DFT results

Compound; Space group; Case; Functional; Result; expt.
In₂SbBi; R3m; biaxial ε∥ = -1.6%, (0001) plane; PBEsol; "lattice constant a 4.607 Å; lattice constant c 23.19 Å; density 6.549 g/cm³; mean distance to the nearest neighbour 2.833 Å; shortest distance from Bi to its first shell of neighbours 2.863 Å; longest distance from Bi to its first shell of neighbours 2.901 Å"; -
BiSbSe3; R3m; at 8 GPa; PBEsol; "lattice constant a 3.896 Å; lattice constant c 26.34 Å; density 8.167 g/cm³; mean distance to the nearest neighbour 2.781 Å; mean distance from the Se site to its 6 nearest neighbours 2.785 Å"; -
WMo₂ReS₈; Imm2; biaxial ε∥ = +0.8%, (010) plane; PBE+D3(BJ); "lattice constant a 3.165 Å; lattice constant b 24.02 Å; lattice constant c 5.488 Å; density 6.513 g/cm³; mean distance to the nearest neighbour 2.398 Å; shortest distance from Mo to its first shell of neighbours 2.403 Å"; -
MnP-type ZrTe; Pnma; +0.5% uniaxial strain along [100]; PBE; "lattice constant a 7.446 Å; lattice constant b 3.777 Å; lattice constant c 6.989 Å; density 7.393 g/cm³; mean distance to the nearest neighbour 2.883 Å; shortest distance from Zr to its first shell of neighbours 2.883 Å"; ZrTe (Pnma): a = 7.391, b = 3.772, c = 6.943 Å (293 K, diffraction, on the paper's own axes)